DFT results

1. AuCuSb₂ (P-3m1): PBEsol+D3 density of states within about 0.2 eV of the Fermi level 0.419 states/eV per atom, mean Fermi velocity 8.374 10⁵ m/s
2. TaNb2N3 (Amm2), (010) surface, 5.9 Å film: PET-OMat-S (machine-learned potential) surface energy 2.64 J/m2
3. Ti₂NbAl₉ (C2/m), Sn-on-Al substitution (SnAl) (site 1 of 4), 1 of 18 replaced: GGA-PBE (remark: doubtful: it relaxed to a cell whose proportions differ from the given one's by over 8%) substitution energy 0.77 eV
4. Mo₆RuNi (Pm-3): GGA-PBEsol density of states within about 0.4 eV of the Fermi level 1.111 states/eV per atom
5. KLaO₂ (R-3m), Zr-on-La substitution (ZrLa), 25% Zr-doped: GGA-PBEsol calculated widest gap near the Fermi level 2.960 eV, calculated gap between filled and empty levels 0.000 eV
6. GeSb₂Se₄ (R3m), S-on-Se substitution (SSe) (next to 6 Sb), 1 of 16 replaced: r2SCAN+rVV10 calculated widest gap near the Fermi level 0.323 eV, calculated gap between filled and empty levels 0.323 eV
7. rock-salt SnTe (Fm-3m), neutral Sn-on-Te antisite (SnTe), tellurium-rich, 32 atoms/cell: AM05 (remark: doubtful: it includes the strain energy of another functional's geometry) formation energy 1.70 eV
8. Co (Fm-3m), (111) surface, 12.2 Å film: WC net magnetic moment 1.67 μB/atom
9. Au₂AgSn(11-20) surface (P-6m2), 6.2 Å slab: PBE+D3(BJ) density of states within about 0.2 eV of the Fermi level 0.349 states/eV per atom
10. NiSi2 (Fm-3m), Ge substituting for Si, 1 in 16: DFT-LDA density of states within about 0.4 eV of the Fermi level 0.287 states/eV per atom
11. GeSe₂(110) surface (I-42d), 10.7 Å slab: DFT-LDA (remark: doubtful: it includes the strain energy of another functional's geometry) surface energy 0.59 J/m2
12. NbWTe₄, two-dimensional (2D) nanosheet: GGA-PBE (remark: doubtful) density of states within about 0.4 eV of the Fermi level 0.556 states/eV per atom
13. Ni2Si (Pnma), neutral Si-on-Ni antisite (site 1 of 2), 24-atom cell, Ni-rich: MS2 (remark: doubtful: it includes the strain energy of another functional's geometry) formation energy 3.05 eV
14. AuCu₂Sn₃ (Cm), Pb-on-Sn substitution (PbSn) (site 6 of 6), 5.56% Pb-doped: GGA-PBEsol density of states within about 0.4 eV of the Fermi level 0.380 states/eV per atom
15. Ta₃CN₂ (R32), neutral N vacancy (VN), 24-atom supercell, elemental reference states: optB86b-vdW (remark: doubtful: it includes the strain energy of another functional's geometry) formation energy 4.15 eV
16. ZrS₂, neutral Zr vacancy (VZr) in a sheet, 36-atom host supercell: GGA-PBE calculated widest gap near the Fermi level 1.119 eV, calculated gap between filled and empty levels 1.119 eV
17. PdFe₃(110) surface (Fm-3m), 6.2 Å slab: GGA-PBEsol net magnetic moment 2.24 μB/atom
18. Ti6CN5 (C2/m), O substituting for N (site 3 of 3), 10% O: r²SCAN lattice constant a 15.61 Å, lattice constant b 3.004 Å, lattice constant c 5.215 Å, mean distance from the doped site to its 6 nearest neighbours 2.192 Å, change in volume per atom 0.279 %
19. HfSn₅C₆ (P31m): GGA-PBE (remark: doubtful: the cell and its end members may not have kept one structure) energy of mixing from SnC and HfC in the P63mc structure 91.43 meV/atom
20. NaTl (Fd-3m): WC density of states within about 0.2 eV of the Fermi level 0.320 states/eV per atom, mean Fermi velocity 7.034 10⁵ m/s
21. PdAu₂(001) surface (I4/mmm), 5.9 Å slab: DFT-LDA work function 5.58 eV
22. K4BePAs (R3m), neutral Be-on-P antisite, 28-atom cell, from the pure elements: PBE+D3 (remark: doubtful: it includes the strain energy of another functional's geometry) formation energy 5.14 eV
23. VTiTaC₃ (I4mm): PET-OMAD-S (machine-learned potential) (remark: without LO-TO splitting) highest zone-center phonon frequency 741 cm-1
24. stishovite (SiO₂), (100) surface plane, 8.4 Å slab: GGA-PBEsol calculated band gap 4.70 eV; vs experiment: bulk SiO2 (P42/mnm): optical gap = 8.75 eV (single crystal, 290 K, optical absorption threshold)
25. Hf2ZrS2Se4 (Cm), sheet, 1 layer: r2SCAN+rVV10 (remark: doubtful: it includes the strain energy of another functional's geometry) formation energy -1.59 eV/atom
26. WMo₂(001) surface (Fmmm), 6.7 Å slab: LDA (VWN) (remark: doubtful: it includes the strain energy of another functional's geometry) surface energy 3.36 J/m2
27. Ga3PAs2 (Imm2), (100) surface, 5.9 Å film: GGA-PBEsol surface energy 0.79 J/m2
28. MoN(10-10) surface (P6₃/mmc), 12.4 Å slab: r²SCAN (remark: doubtful: it includes the strain energy of another functional's geometry) surface energy 2.23 J/m2
29. ordered In₀.₇₅Ga₀.₂₅Se₀.₇₅S₀.₂₅ (P3m1), Cd-on-In substitution (CdIn) (site 1 of 3), ε_biaxial = +3%, strain plane (0001) in the ordered-cell basis, doping level 1/12: PBE+D3 (remark: doubtful: it includes the strain energy of another functional's geometry) substitution energy 0.75 eV
30. MgZnO2 (Amm2), B substituting for Zn (site 3 of 3), 1 in 6: GGA-PBEsol calculated widest gap near the Fermi level 1.018 eV, calculated gap between filled and empty levels 0.000 eV; vs experiment: Mg0.5Zn0.5O (alloy): band gap = 4.5 eV (film, metastable solid solution)
31. Cs₂O(001) surface (Pnnm), 4.2 Å slab: PBEsol+D3 (remark: doubtful) calculated band gap 0.56 eV; vs experiment: Cs2O (R-3m): band gap = 2.0 eV (n-type)
32. BaAg₂TiSe₄(001) surface (I222), 8.4 Å slab: CHGNet 0.3.0+D3(BJ) (machine-learned potential) surface energy 0.36 J/m2